DFT (r2SCAN) predicts that HfTi$_{2}$Sb (#63) has a ΔH$_{f}$ of -0.5 eV per atom.
r²SCAN+rVV10 gives Ba$_{2}$PrInSe$_{5}$ (#36) a ΔH$_{f}$ of -1.9 eV per atom.
hybrid DFT (HSE06) gives Ba$_{3}$SnN (#123) a ΔH$_{f}$ of -0.5 eV per atom.
r²SCAN+rVV10 gives SrGa$_{4}$Se$_{7}$ (#31) a ΔH$_{f}$ of -1.0 eV per atom.
r²SCAN+D4 gives Cd$_{3}$O(OH)$_{4}$ (#164) a ΔH$_{f}$ of -1.2 eV per atom.
DFT (r2SCAN) gives B2 TiCo (Pm-3m) (no spin) a ΔH$_{f}$ of -0.2 eV per atom. In the lab, TiCo (Pm-3m) shows a formation enthalpy of -82.6 kJ/mol (298 K, direct synthesis calorimetry).
r²SCAN+rVV10 gives AgSn$_{2}$Te$_{3}$ (#71) a ΔH$_{f}$ of -0.2 eV per atom.
DFT (r2SCAN) predicts that NiTaO4 (P2/c) has a ΔH$_{f}$ of -2.2 eV per atom.
DFT (r2SCAN) gives Fe$_{7}$Pd$_{6}$ (#55) a ΔH$_{f}$ of -0.1 eV per atom.
r²SCANh predicts that Zn$_{3}$SeS$_{2}$ (#9) has a ΔH$_{f}$ of -1.0 eV per atom.
DFT (r2SCAN) predicts that Hf$_{3}$Sn (#194) has a ΔH$_{f}$ of -0.3 eV per atom.
hybrid DFT (HSE06) gives CuIn$_{2}$AsS$_{2}$ (#119) a ΔH$_{f}$ of -0.5 eV per atom.
DFT (r2SCAN) predicts that MgTi2N3 (P-3m1) has a ΔH$_{f}$ of -1.7 eV per atom.
HSE06+D3 gives SbSiSe (#52) a ΔH$_{f}$ of -0.2 eV per atom.
DFT (r2SCAN) gives Zr$_{3}$CuC (#63) a ΔH$_{f}$ of -0.5 eV per atom.
DFT (r2SCAN) predicts that Hf$_{4}$GaGe (#97) has a ΔH$_{f}$ of -0.6 eV per atom.
DFT (r2SCAN) gives Cu$_{2}$CdSiSe$_{3}$S (#8) a ΔH$_{f}$ of -0.5 eV per atom.
DFT (r2SCAN) gives ThZr2Co9 (R-3m) a ΔH$_{f}$ of -0.1 eV per atom.
DFT (r2SCAN) gives NaCa$_{3}$IrO$_{6}$ (#167) a ΔH$_{f}$ of -2.4 eV per atom.
DFT (r2SCAN) predicts that LaMoN$_{3}$ (#15) has a ΔH$_{f}$ of -1.1 eV per atom.
DFT (r2SCAN) gives SrAuP (#194) a ΔH$_{f}$ of -1.1 eV per atom.
hybrid DFT (HSE06) predicts that strontium tellurite (#14) has a ΔH$_{f}$ of -2.0 eV per atom.
hybrid DFT (HSE06) gives BeSnAsP (#9) a ΔH$_{f}$ of -0.3 eV per atom.
DFT (r2SCAN) gives PrAl2Si2 (P-3m1) a ΔH$_{f}$ of -0.4 eV per atom.